Ba3ZnP2O (space group P4/mmm)
functional: HSE06@PBE
theoretical band gap: 1.24 eV

CaMgAsCl (space group Pmm2)
functional: DFT-LDA
remark: doubtful
shear modulus (Hill average): 29.17 GPa
Young's modulus (Hill average): 72.29 GPa
Poisson's ratio (Hill average): 0.239
longitudinal speed of sound in a polycrystal: 5.138 km/s
transverse speed of sound in a polycrystal: 3.009 km/s
elastic Debye temperature: 351.7 K

InGe2SbTe5 (space group P3m1)
functional: hybrid DFT (HSE06)
theoretical band gap: 0.32 eV

Cs2GeF6 (space group Fm-3m)
functional: DFT (PBEsol)
static dielectric constant: 6.0

cubic zirconium(IV) carbide
functional: MACE-MPA-0 (machine-learned potential)
shear modulus (Hill average): 187.9 GPa
Young's modulus (Hill average): 459.7 GPa
elastic constant C11: 528.4 GPa
elastic constant C12: 151.7 GPa
elastic constant C44: 187.5 GPa
expt.: shear modulus = 172 GPa (single crystal, 298 K, carbon-deficient, C/Zr 0.89-0.94), Young's modulus = 400 GPa (ceramic, typical value), C11 = 472 GPa (rock salt, single crystal), C12 = 98.7 GPa (single crystal, 298 K, carbon-deficient, ZrC0.89 to ZrC0.94), C44 = 159.3 GPa (rock salt, single crystal)

NbSiC2 (space group P3m1), -0.8% isotropic strain within the (0001) plane
functional: PET-OMat-S (machine-learned potential)
energy relative to the unstrained cell: 1.838 meV/atom
mean in-plane stress, positive in tension: -2.880 GPa

ZnAl (space group Cm)
functional: PET-MAD-S 1.6 (machine-learned potential)
formation energy: 0.03 eV/atom

ScLuAl2Se6 (space group P21/c)
functional: SCAN
theoretical smallest direct gap: 1.011 eV

3R-molybdenum(IV) selenide (space group R3m)
functional: PBE0@PBE
theoretical band gap: 1.94 eV
expt.: MoSe2 (R3m): optical gap = 1.54 eV (nanostructure, 1 layer, photoluminescence)

zinc-blende SnC (space group F-43m), -1.6% uniaxial strain along [110]
functional: BLYP
volume: 17.6 Å³/atom

InGaO3 (space group Cm), -1.6% uniaxial strain along [001]
functional: DFT (r2SCAN)
volume: 11.9 Å³/atom
expt.: unstrained InGaO3 (P63/mmc): volume = 11.42 Å³/atom (diffraction)

hcp elemental tin (space group P6_3/mmc)
functional: DFT (PBEsol)
remark: doubtful
mean Fermi velocity: 12.43 10⁵ m/s

Ga2InC2 (space group I4/mmm)
functional: MACE-MPA-0 (machine-learned potential)
lowest optical phonon at the zone centre (negative if imaginary): 59.51 cm⁻¹

Mg2ZnO3 (space group C2/m)
functional: DFT (PBEsol)
shortest distance from Zn to its first shell of neighbours: 2.132 Å
longest distance from Zn to its first shell of neighbours: 2.134 Å

LaLuAl2O6 (space group I-42m)
functional: AM05
remark: doubtful: it includes the strain energy of another functional's geometry
formation energy: -3.28 eV/atom

diantimony tritelluride (space group R-3m), uniaxial strain ∥ [11-20]: -0.75%
functional: PBEsol+D3(BJ)
theoretical band gap: 0.00 eV
expt.: unstrained Sb2Te3 (R-3m): band gap = 0.28 eV